PBEsol predicts that zirconium titanium silicide (Zr3Ti2Si3) [Cmcm, no. 63] (-0.5% biaxial strain in the (100) plane) has an average volume per atom of 17.4 Å3/atom.
r2SCAN+D3(BJ) predicts that HfW2O8 [P-3m1] has an average volume per atom of 15.8 Å3/atom.
HSE06 gives gallium aluminum arsenide (GaAl2As3) [P3m1, no. 156] an average volume per atom of 22.9 Å3/atom.
r2SCAN+rVV10 predicts that molybdenum selenide (MoSe2) [C2/m, no. 12] (at 1 GPa) has an average volume per atom of 20.5 Å3/atom.
GFN1-xTB (tight binding) predicts that Bi2Te3 [Fdd2] (-2% biaxial strain in the (100) plane) (remark: doubtful: it relaxed to a cell whose proportions differ from the given one's by over 8%) has an average volume per atom of 28.4 Å3/atom. Measurements on unstrained Bi2Te3 (R-3m) find a volume of 33.87 Å³/atom (diffraction).
PET-OMAD-S (machine-learned potential) predicts that copper tin zinc oxide (Cu2SnZnO4) [P2/m, no. 10] (at 16 GPa) has an average volume per atom of 11.2 Å3/atom.
HSE06 predicts that hexagonal WO3 [P6/mmm] (+1% biaxial strain in the (11-20) plane) has an average volume per atom of 15.1 Å3/atom. In the lab, unstrained WO3 (P6/mmm) shows a volume of 14.99 Å³/atom (diffraction).
r2SCAN predicts that intermetallic Pd3Pt2Fe3 [R-3m, no. 166] (remark: not the ground state) has an average volume per atom of 14.3 Å3/atom.
r2SCAN+D3(BJ) predicts that C14H6Br2O2 [P-1, no. 2] (at 8 GPa) has an average volume per atom of 9.0 Å3/atom. When C14H6Br2O2 (P-1) at ambient pressure is measured, the volume is 11.91 Å³/atom (100 K, diffraction).
GFN1-xTB (tight binding) predicts that MoSi4C5 [R3m, no. 160] has an average volume per atom of 11.8 Å3/atom.
MEAM (force field) predicts that intermetallic Fe2Pt7 [P-31m, no. 162] has an average volume per atom of 14.4 Å3/atom.
PET-OMat-S (machine-learned potential) predicts that magnesium titanium oxide (MgTi2O4) [Cmcm, no. 63] has an average volume per atom of 10.0 Å3/atom.